crystal, space group, system, functional, remark, result, measured
SnGeHf2O6, -, "two-dimensional (2D) nanosheet, under an in-plane biaxial strain of +1%", PBEsol, doubtful, valence band maximum below the vacuum level 5.86 eV, -
ZrSnSi2O8, "Immm, no. 71", -1.5% isotropic strain within the (001) plane, HSE06@PBE, -, theoretical Eg (direct) 4.694 eV, -
SnGe4Se5, Cm, -, MACE-MPA-0 (machine-learned potential), -, volume per atom 24.6 A^3/atom, -
BaPbTi2O6, P4/mmm, at 10 GPa, PET-OMAD-S (machine-learned potential), -, wavenumber of the lowest-lying optical phonon at the Brillouin zone centre (negative if imaginary) -59.17 cm⁻¹, -
Nb3Se4, "P63/m, no. 176", same cell size and shape as Nb3Te4, vdW-DF, -, mean density of states in a window of roughly ±0.4 eV centred on EF 0.701 states/eV per atom, -
ScBN2, P-3m1, -, rev-vdW-DF2, -, wavenumber of the lowest-lying optical phonon at the Brillouin zone centre (negative if imaginary) -64.80 cm⁻¹, -
MnP-type FeP, "Pnma, no. 62", -, rev-vdW-DF2, -, volume per atom 11.3 A^3/atom, volume 11.80 Å³/atom (diffraction)
CdHg4Te5, I-4m2, -, PET-OMat-S (machine-learned potential), -, ΔEf -0.22 eV atom⁻¹, -
Cd4SSeTe2, "P3m1, no. 156", "P3m1 configuration, 30% heteroatomic pairs", LAK, doubtful: it includes the strain energy of another functional's geometry, ΔE relative to the P3m1 ordered structure (20% unlike pairs) 1.462 meV per atom, -
LuYOsMg, "F-43m, no. 216", -, r2SCAN, -, mean density of states in a window of roughly ±0.2 eV centred on EF 0.583 states/eV per atom; Fermi-surface average of vF 4.607 10⁵ m/s, -
AgHgO, "P4/mmm, no. 123", -, r2SCAN, -, wavenumber of the lowest-lying optical phonon at the Brillouin zone centre (negative if imaginary) -38.33 cm⁻¹, -
CdZnHg2Te4, P-42m, "+3% uniaxial strain along [001], other dimensions held", PBEsol, -, average nearest-neighbor distance ⟨dNN⟩ 2.742 Å; shortest Cd–X distance (X in the first shell) 2.835 Å; maximum first-shell Cd–neighbour separation r_max 2.835 Å, -
Al5GaP6, P31m, on the lattice of Al5GaAs6, PET-MAD-S 1.6 (machine-learned potential), -, bulk modulus B 53 GPa, -
Sr2NbTiO6, P4/mmm, -, PBE, -, unit-cell edge length a 4.005 Å; length of lattice vector c 8.016 Å; ρ_calc 5.322 g/cm³; average nearest-neighbor distance ⟨dNN⟩ 2.148 Å, -
Li7SbO6, "R3, no. 146", -, PBEsol, -, unit-cell edge length a 5.561 Å; length of lattice vector c 14.52 Å; ρ_calc 3.412 g/cm³; average nearest-neighbor distance ⟨dNN⟩ 1.921 Å; shortest O–X distance (X in the first shell) 1.854 Å; maximum first-shell O–neighbour separation r_max 2.072 Å, "a = 5.393, c = 15.084 Å (diffraction)"
TiSnSe2S2, -, "sheet, on the lattice of ZrSnSe2S2", PBE, doubtful, electron work function 5.98 eV, -
Cs2SnGeI6, P4/mmm, -, PBEsol0, -, theoretical Eg (direct) 1.015 eV, "Cs2SnGeI6 (alloy, R3m): band gap 1.5 eV (film, optical absorption)"
trilayer nickelate La4Ni3O8, -, +1% isotropic strain within the (001) plane, PBE, -, perpendicular strain ε⊥ along the (001) normal -0.591 %, -
GaAlNAs, "Pmm2, no. 25", same cell size and shape as GaAlNP, PBE+D3(BJ), -, mean density of states in a window of roughly ±0.2 eV centred on EF 0.142 states/eV per atom, -
NaRu3Si2, "P6/mmm, no. 191", -, SCAN, -, magnetic moment 0.38 μB/atom, -
KTlI2, "P-3m1, no. 164", -, PBEsol, -, ρ_calc 4.884 g/cm³; average nearest-neighbor distance ⟨dNN⟩ 3.479 Å; unit-cell edge length a 4.825 Å; length of lattice vector c 8.387 Å; ⟨d⟩ from the I site to its 6 NNs 3.487 Å, -
MoTiN2, "R-3m, no. 166", -, PBEsol, -, ρ_calc 7.462 g/cm³; average nearest-neighbor distance ⟨dNN⟩ 2.104 Å; unit-cell edge length a 2.980 Å; length of lattice vector c 14.92 Å; ⟨d⟩ from the Mo site to its 6 NNs 2.163 Å, -
RuBr3, "P63/mcm, no. 193", "(0001) biaxial strain, ε∥ = +2.4%, ε⊥ = 0", PBE+D3(BJ), -, mean density of states in a window of roughly ±0.2 eV centred on EF 0.764 states/eV per atom; E_strain 2.211 meV per atom; mean in-plane normal stress in the tension-positive convention 0.658 GPa, -
MgGeO3, "C2/m, no. 12", -, rigid-ion Morse (force field), -, volume per atom 11.1 A^3/atom, "MgGeO3 (C2/c): volume 10.88 Å³/atom (293 K, diffraction)"